| formula | symmetry | case | method | remark | valence band maximum below the vacuum level [eV] | lab value |
|---|---|---|---|---|---|---|
| InAlGa2P4 | Cm | (010) surface, 5.9 Å film | PBE | - | 5.63 | - |
| elpasolite dipotassium sodium hexafluoroaluminate | - | (110) surface plane, 8.6 Å film | PBEsol | - | 7.52 | - |
| α-quartz silica | P3121, #152 | (0001) surface plane, 5.4 Å film | r2SCAN | - | 8.62 | SiO2 (amorphous): ionisation energy 9.4 eV |
| GeBiSbTe4 | R3m, #160 | two-dimensional (2D) nanosheet, 2 layers | HSE06 | doubtful | 4.97 | - |
| Ga3As2Sb | P3m1, #156 | (11-20) surface plane, 8.3 Å film | PBEsol | - | 4.82 | - |
| KCdSb | P4/nmm, #129 | (100) surface plane, 11.9 Å film | HSE06+D3(BJ) | - | 3.66 | - |
| 2H-aluminum phosphide | - | (11-20) surface plane, 7.8 Å film | LDA | - | 5.82 | - |
| HfO2 | - | (010) film, about 8 Å thick, with Zr for the outermost Hf | PBEsol | - | 3.57 | - |
| Sb4Se3Te3 | P-1, #2 | (110) surface plane, 7.0 Å film | HSE06 | - | 5.30 | - |
| titanium dioxide | - | slab cut parallel to the (100) plane, about 9 Å thick, with S for the outermost O | PBE | - | 6.24 | - |
| boron trioxide | R-3c, #167 | two-dimensional (2D) nanosheet, 2 layers | HSE06@PBE | - | 8.70 | - |
| alane | Pnnm, #58 | (010) surface plane, 11.0 Å film | PBEsol | - | 6.18 | - |
| CdI2-type platinum dioxide | - | two-dimensional (2D) nanosheet, 1 layer | PBE0@PBE | - | 8.60 | - |
| Ga2TeSe | P3m1 | sheet, 4 layers | PBE+D3 | - | 4.71 | - |
| lutetium tantalate | P2/c, #13 | (001) surface plane, 10.5 Å film | PBE | - | 6.54 | - |
| zinc telluride | - | (110) surface plane, 15.0 Å film | HSE06@PBE | - | 5.61 | ionisation energy 5.76 eV ((110) face) |
| Ga5P4As | R3m | (11-20) surface, 3.9 Å film | PBE+D3 | - | 5.41 | - |
| CaPbF4 | P21/m, #11 | (010) surface plane, 5.6 Å film | PBEsol | - | 6.35 | - |
| AlGa5As6 | Cm | (010) surface, 12.2 Å film | HSE06@PBE | - | 5.35 | - |
| hafnium titanate | Pmma, #51 | (100) surface plane, 5.8 Å film | PBE | - | 6.30 | - |
| Ge2N2O | Cmc21, #36 | (010) surface plane, 8.7 Å film | LDA | - | 6.75 | - |
| roquesite (copper indium sulfide) | - | (110) surface plane, 7.9 Å film | PBE | - | 5.08 | CuInS2 (I-42d): ionisation energy 5.05 eV |
| Hf4TeS7 | - | two-dimensional (2D) nanosheet | PBEsol | doubtful | 5.73 | - |
| 1T-HfS2 | P-3m1 | sheet, 3 layers | r2SCAN+D3(BJ) | - | 6.68 | - |
| α-calcium hydride | - | (010) surface plane, 7.1 Å film | SCAN | - | 4.79 | - |
| MgZn5O6 | P31m | (10-10) surface, 9.9 Å film | PBE | - | 6.23 | - |
| 1T-SnSSe | - | two-dimensional (2D) nanosheet, 1 layer | LDA | doubtful | 6.16 | - |
| GeSiO4 | P2/c | (001) surface, 4.7 Å film | PBE | - | 7.84 | - |
| lithium indium telluride | P3m1, #156 | (11-20) surface plane, 9.0 Å film | LDA | - | 5.57 | - |
| InGaNAs | P3m1 | (11-20) surface, 5.6 Å film | PBEsol | - | 5.15 | - |
| beta-gallium(III) oxide | - | (100) surface plane, 17.9 Å film | r2SCAN | - | 7.38 | - |
| indium nitride | - | (10-10) surface plane, 6.2 Å film | r2SCAN | - | 5.27 | - |